DFT results

Experimentally, bulk CuAlS2 (I-42d) has a band gap of 3.49 eV (300 K, optical). a (110)-oriented chalcopyrite copper aluminum disulfide surface (7.4 Å film) was studied in r²SCAN, where its calculated E_gap equals 2.08 eV.
Within r²SCAN, a neutral Ti self-interstitial in Pb2TiTaO6 (P4/mmm, tetragonal) (30-atom cell, from the pure elements) is found to have a formation energy E_f of 2.71 eV.
A (101)-oriented film of germanium dioxide (about 7 Å thick, with S for the outermost O) was studied in PBE0@PBE, where its electron affinity (EA) equals 4.54 eV.
Within GGA-PBE, a (101)-oriented ZnZr2 surface (I4/mmm, tetragonal) (15.8 Å film) is found to have an electronic density of states near the Fermi level (within about 0.2 eV) of 1.089 states/eV per atom.
Within GGA-PBE, a neutral missing Pd atom in K2PdC2 (P-3m1, trigonal) (30-atom cell, from the pure elements) (remark: doubtful: it includes the strain energy of another functional's geometry) is found to have a formation energy E_f of 1.57 eV.
In the lab, TiO2 (C2/m) shows a band gap of 3.0 eV (TiO2 (B), n-type). Within HSE03, titanium dioxide(B) (C2/m, monoclinic) is found to have a calculated E_gap of 4.00 eV.
a (100)-oriented CuZnAl4 surface (I422, tetragonal) (6.2 Å film) was studied in AM05, where its workfunction equals 4.14 eV.
A neutral Sr vacancy (site 2 of 2) in Sr4MgZnN4 (Cmmm) (30-atom cell, from the pure elements) was studied in PET-OMat-S (machine-learned potential), where its formation energy E_f equals 4.65 eV.
An atomically thin sheet of HfSSe (P2/m, monoclinic) (1 layer) was studied in LDA, where its electron band mass equals 0.32 m_e.
Within HSE06@PBE, a (010)-oriented Cd3S2Se surface (Imm2, orthorhombic) (6.3 Å film) is found to have an electron affinity (EA) of 3.92 eV.
Within GGA-PBEsol, Bi substituting for Pb in In4Sn3Pb (I-42m) (1 in 4) is found to have a substitutional energy of -0.21 eV.
a (010)-oriented ordered Al0.5Ga0.5As surface (Cm, monoclinic) (4.0 Å film) was studied in r²SCAN, where its electron affinity (EA) equals 3.68 eV.
As measured, CaCO3 (R-3c) has a formation enthalpy of -1206.9 kJ/mol (298 K). calcite calcium carbonate was studied in GGA-PBEsol, where its ΔEf equals -2.36 eV per atom.
a (100)-oriented ordered Hf0.5Ti0.5O2 surface (Pmn2_1, orthorhombic) (5.9 Å film) was studied in GGA-PBE, where its electron affinity (EA) equals 3.42 eV.
V3MoO6 (R3) was studied in GGA-PBE (remark: doubtful: it includes the strain energy of another functional's geometry), where its ΔEf equals -2.15 eV per atom.
Within AM05, a neutral missing Pb atom in macedonite (lead titanate) (under +2% of biaxial strain in the (001) plane, 40-atom cell, from the pure elements) (remark: doubtful: it includes the strain energy of another functional's geometry) is found to have a formation energy E_f of 4.34 eV.
Zn substituting for Al in Ti2AlN (P63/mmc) (12.5% Zn) was studied in GGA-PBEsol, where its electronic density of states near the Fermi level (within about 0.4 eV) equals 0.448 states/eV per atom.
Within WC, a (11-20)-oriented ordered Sc0.5Al0.5N surface (P3m1, trigonal) (5.0 Å film) (remark: doubtful: it includes the strain energy of another functional's geometry) is found to have a surface energy γ of 1.83 J/m^2.
Experiment gives Ni (Fm-3m) an ordered moment of 0.62 μB (for Ni, neutron scattering). nickel (Fm-3m, cubic) was studied in GGA-PBE, where its electronic density of states near the Fermi level (within about 0.2 eV) equals 1.593 states/eV per atom, its average Fermi velocity equals 2.932 10⁵ m/s, its spin polarization around the Fermi energy equals -78.63 % and its largest local spin magnetic moment μ_spin equals 0.658 Bohr magnetons.
The (010) surface of Hf2ZrTiO8 (Cmm2) (6.8 Å film) was studied in GGA-PBE, where its calculated E_gap equals 3.44 eV.
Experiment gives NaBr (Fm-3m) an electron affinity of 0.4 eV (experimental parameter quoted from the review by Poole et al.). The (110) surface of rock-salt NaBr (Fm-3m) (4.2 Å film) was studied in GGA-PBEsol, where its electron affinity (EA) equals 2.27 eV.
a (110)-oriented L10 MnGa surface (P4/mmm, tetragonal) (15.1 Å film) was studied in GGA-PBEsol, where its avg. NN distance rNN equals 2.590 Å, its film thickness t from the outermost nuclear positions equals 13.63 Å and its shortest nearest-neighbor distance equals 2.553 Å.
HfTiN2O (Cc) was studied in GGA-PBE, where its volume equals 11.7 A^3/atom.
Within PET-OMat-S (machine-learned potential), a (100)-oriented Mn2InB2 surface (Cmmm, orthorhombic) (7.2 Å film) is found to have a surface energy γ of 2.11 J/m^2.
A neutral missing Li atom (site 2 of 2) in ordered LiTa0.5Nb0.5O3 (R3, rhombohedral) (40-atom cell) was studied in GGA-PBEsol, where its net spin magnetization integrated over the cell equals 0.998 Bohr magnetons and its largest local spin magnetic moment μ_spin equals 0.057 Bohr magnetons.
In experiments on CdSb (Pbca), the band gap is 0.46 eV (298 K). Within GGA-PBEsol, cadmium antimonide (Pbca, orthorhombic) is found to have a calculated E_gap of 0.00 eV.
Within PET-MAD-S 1.6 (machine-learned potential), the (11-20) surface of ScGa3C3 (P-6m2) (6.9 Å film) is found to have a surface energy γ of 0.29 J/m^2.
A neutral P-on-Al antisite (next to 1 As and 3 Sb) in Al4P2AsSb (R3m) (32-atom cell) was studied in WC, where its calculated HOMO-LUMO gap equals 0.000 eV.
a (100)-oriented potassium tetrafluorogallate surface (I-4m2, tetragonal) (11.2 Å film) was studied in HSE (remark: doubtful: the result may owe much to the strain of another method's geometry), where its calculated E_gap equals 7.26 eV.
Within SevenNet-0 (machine-learned potential), Na2FeCdAs2 (P-4m2, tetragonal) is found to have an elastic stiffness coefficient c44 of 7.60 GPa.
AuAg4In3 (P-6m2, hexagonal) was studied in GGA-PBEsol, where its cell parameter a equals 3.037 Å and its c equals 19.60 Å.
Experimentally, Al0.5In0.5N (alloy, wurtzite, P63mc) has an optical gap of 2.56 eV (film, sputtered on sapphire, degenerate n-type 10^20-10^21 cm-3, Burstein-Moss shifted). The (100) surface of InAlN2 (Pmn21) (4.9 Å film) was studied in HSE06@PBE, where its calculated direct gap Eg,dir equals 1.860 eV.